## orthorhombic MoO6Te in Pmm2
SevenNet-l3i5 (machine-learned potential) results
remark: without LO-TO splitting
highest zone-center phonon: 788 cm-1

## B2 ClCs, under biaxial strain of -1.5% in the (111) plane
DFT-PBE results
remark: without LO-TO splitting
highest zone-center phonon: 84 cm-1
expt.: ClCs (Pm-3m): highest zone-centre phonon 101 cm⁻¹ (film, far-infrared transmission)